Calculated properties

Q: What does DFT-HSE06 give for a sheet of SnGeSb4Se4Te4 in Cm (1 layer) (remark: doubtful: the step to a band edge, which was taken from another method's bands, may not hold here)?
A: The theoretical bandgap is 0.24 eV.

Q: What does DFT-PBE give for a (11-20) slab of rhombohedral ScInN2 in R-3m (film thickness 6.5 Å)?
A: The theoretical bandgap is 0.45 eV.

Task: estimate the rVV10 result for a (11-20) slab of hexagonal Ni2PAs in P-6m2 (film thickness 8.7 Å).
Answer: theoretical bandgap 0.00 eV

Task: estimate the DFT-r2SCAN result for a (001) film of CrO2 (about 7 Å thick) (remark: doubtful: the gap is so narrow that the bands may be crossed or inverted).
Answer: theoretical bandgap 0.11 eV

Experimentally, bulk GaAs (phase not stated) has a band gap of 1.43 eV (near room temperature).
Q: What does HSE06@PBE give for a (10-10) slab of wurtzite GaAs (film thickness 13.7 Å)?
A: The theoretical bandgap is 1.62 eV.

When WMoS4 (alloy, P63/mmc) is measured, the optical gap is 1.87 eV (1 layer, reflectance contrast at room temperature).
Task: estimate the HSE06@PBE result for an atomically thin sheet of orthorhombic WMoS4 in Pmmn (3-layer).
Answer: theoretical bandgap 1.58 eV

In experiments on GaTe0.5Se0.5 (alloy, monoclinic, C2/m), the band gap is 1.8 eV (nanostructure, photoluminescence).
Task: estimate the DFT-HSE06 result for trigonal Ga2TeSe in P-3m1.
Answer: theoretical bandgap 1.13 eV

Experimentally, bulk Ga0.5In0.5As (alloy, F-43m) has a band gap of 0.81 eV.
Q: What does DFT-HSE06 give for a (11-20) slab of CuPt-ordered InGaAs2 in R3m (film thickness 12.5 Å)?
A: The theoretical bandgap is 1.40 eV.

Q: What does r²SCAN+D3(BJ) give for orthorhombic InGa2N3 in Cmc21?
A: The theoretical bandgap is 1.44 eV.

Q: What does PBE0 give for tetragonal Na2MgS2 in P-4m2?
A: The theoretical bandgap is 4.62 eV.

Measurements on bulk AlSb (phase not stated) find a band gap of 1.6 eV (indirect, conduction minimum near X).
Q: What does PBE0@PBE give for a (11-20) slab of wurtzite AlSb in P63mc (film thickness 10.9 Å)?
A: The theoretical bandgap is 2.24 eV.

In experiments on InGaP2 (phase not stated), the band gap is 1.8 eV.
Q: What does PBE0@PBE give for CuAu-ordered InGaP2 in P-4m2?
A: The theoretical bandgap is 2.11 eV.

As measured, bulk SiO2 (amorphous, fused silica) has a band gap of 8.9 eV.
Q: What does DFT-PBE give for a (110) slab of tetragonal SiO2 in I-4 (film thickness 6.3 Å)?
A: The theoretical bandgap is 3.42 eV.

Q: What does HSE06@PBE give for monoclinic SnSi2O6 in C2?
A: The theoretical bandgap is 5.06 eV.

As measured, GaSe (P63mc) has a band gap of 2.3 eV (film, 3 layers, 77 K, scanning tunnelling spectroscopy).
Task: estimate the HSE06@PBE result for an atomically thin sheet of δ-GaSe in P63mc (4-layer).
Answer: theoretical bandgap 1.98 eV

Q: What does DFT (LDA) give for an atomically thin sheet of monoclinic FeCoO4 in P2/m (1-layer)?
A: The theoretical bandgap is 0.00 eV.